[r2SCAN] BaFe₂As₂ (barium iron arsenide) in #139: volume = 21.5 Å³ per atom [measured: volume = 20.43 Å³/atom (293 K, diffraction)]
[r2SCAN+U] FeMnLaO₆ in #149: maximum local magnetic moment = 2.63 μB, volume magnetization μ_0M = 0.00 T, ferromagnetic stabilization energy relative to the lowest competing magnetic order = -52 meV per magnetic atom
[r2SCAN] CoBaO₂ in #122: theoretical direct gap E_g^dir = 1.45 eV
[r2SCAN+U] ZrFeF₆ in #71: maximum local magnetic moment = 3.51 μB, volume magnetization μ_0M = 0.00 T, ferromagnetic stabilization energy relative to the lowest competing magnetic order = -1 meV per magnetic atom
[PBEsol+DMFT at 600 K with a fixed double counting, paramagnetic] MnBe in Pm-3m, double counting: fixed, kelvin: 600: theoretical paramagnetic-phase band gap from dynamical mean-field theory = 0.0 eV, max. long-lived local moment m_z (DMFT, PM phase) = 2.3 μB, largest single-axis instantaneous local moment from dynamical mean-field theory = 2.75 μB
[r2SCAN+U] MoCrO₃ in #148: maximum local magnetic moment = 2.42 μB, volume magnetization μ_0M = 0.00 T, ferromagnetic stabilization energy relative to the lowest competing magnetic order = -171 meV per magnetic atom
[r2SCAN] Co₇Si₃ in #166: net magnetization = 0.88 μB/atom
[r2SCAN] spinel V₂AlO₄ in #227: theoretical energy band gap = 0.00 eV
[r2SCAN+U] VCrO₃ in #161: theoretical energy band gap = 1.54 eV
[r2SCAN] zabuyelite (dilithium carbonate) in #15: enthalpy of formation = -2.02 eV atom⁻¹ [measured: formation enthalpy = -2.1003 eV/atom (298 K)]
[r2SCAN] SnZnNiMn₆ in #8: volume = 14.6 Å³ per atom
[r2SCAN] orthorhombic perovskite TcSrO₃ in #62: volumetric mass density = 6.27 g/cm³, energy relative to competing phases = -61 meV/atom, cohesive energy E_c = 5.74 eV atom⁻¹
[r2SCAN] MnFe6PtN2 in P4/mmm: enthalpy of formation = -0.21 eV atom⁻¹
[r2SCAN] GaMn₂NaO₄ in #121: maximum local magnetic moment = 3.94 μB, volume magnetization μ_0M = 0.00 T, ferromagnetic stabilization energy relative to the lowest competing magnetic order = -113 meV per magnetic atom
[r2SCAN] BaAl₂O₄ (barium aluminum oxide) in #82: enthalpy of formation = -3.27 eV atom⁻¹ [measured: BaAl2O4 (hexagonal, P63): formation enthalpy = -2324.2 kJ/mol (298 K)]
[r2SCAN] half-Heusler NiMnAs: volumetric mass density = 7.10 g/cm³, cohesive energy E_c = 4.00 eV atom⁻¹, density of states at the Fermi energy = 0.29 per eV per atom